Simulation summary

Calculations on the (11-20) ordered Si0.5Ge0.5 surface (P3m1) (4.0 Å thick hydrogen-passivated film) with PBE yield an E_vac − E_VBM of 5.03 eV.
With PBEsol, we obtain for the (001) NaBH4 surface (P42/nmc) (film thickness 14.5 Å) an E_vac − E_VBM of 6.76 eV.
With PBE+D3(BJ), we obtain for the (0001) surface plane of akimotoite (MgSiO3) (film thickness 4.6 Å) an E_vac − E_VBM of 4.60 eV.
Calculations on the Pt_Hf defect in a sheet of HfSe2 (1 in every 12 substituted) with PBE yield an E_vac − E_VBM of 5.39 eV.
With r²SCAN+D3(BJ), we obtain for a sheet of CdInAlS4 (R3m) (2 layers) (remark: doubtful) an E_vac − E_VBM of 5.19 eV.
Calculations on a (010) film of RuTe2 (about 13 Å thick, with S for the outermost Te) with r2SCAN yield an E_vac − E_VBM of 4.94 eV.
When Li3Sb (α, Na3As type, P63/mmc) is measured, the ionisation energy is 3.9 eV (photoemissive threshold). With PBE+D3, we obtain for the (11-20) Li3Sb surface (P63/mmc) (film thickness 4.6 Å) an E_vac − E_VBM of 3.42 eV.
With HSE06@PBE, we obtain for the (11-20) Ga2CS surface (R3m) (film thickness 3.5 Å) an E_vac − E_VBM of 5.96 eV.
With PBEsol, we obtain for the (11-20) surface of SnGe3 (R3m) (8.3 Å film, hydrogen-capped) an E_vac − E_VBM of 4.45 eV.
Calculations on the (010) Ga3P2As surface (Imm2) (film thickness 11.7 Å) with LDA yield an E_vac − E_VBM of 5.32 eV.
With HSE06@PBE, we obtain for a 2D slab of CaPb3I8 (P-3m1) (2-layer slab) an E_vac − E_VBM of 6.78 eV.
Calculations on the (11-20) AuCu3OS surface (R3m) (film thickness 13.1 Å) with PBE yield an E_vac − E_VBM of 5.12 eV.
With r2SCAN, we obtain for a 2D slab of Ta2VS6 (remark: doubtful) an E_vac − E_VBM of 6.02 eV.
With PBE, we obtain for a sheet of 1T-PtSe2 (P-3m1) (2 layers) an E_vac − E_VBM of 4.80 eV.
With HSE06@PBE, we obtain for a 2D slab of r-BN (R3m) (4-layer slab) (remark: doubtful) an E_vac − E_VBM of 6.67 eV.
In the lab, GaSe (P-6m2) shows an ionisation energy of 5.4 eV (ultraviolet photoemission in ultrahigh vacuum). With r²SCAN+D4, we obtain for a 2D slab of 4H-GaSe (number of layers: 1) an E_vac − E_VBM of 6.14 eV.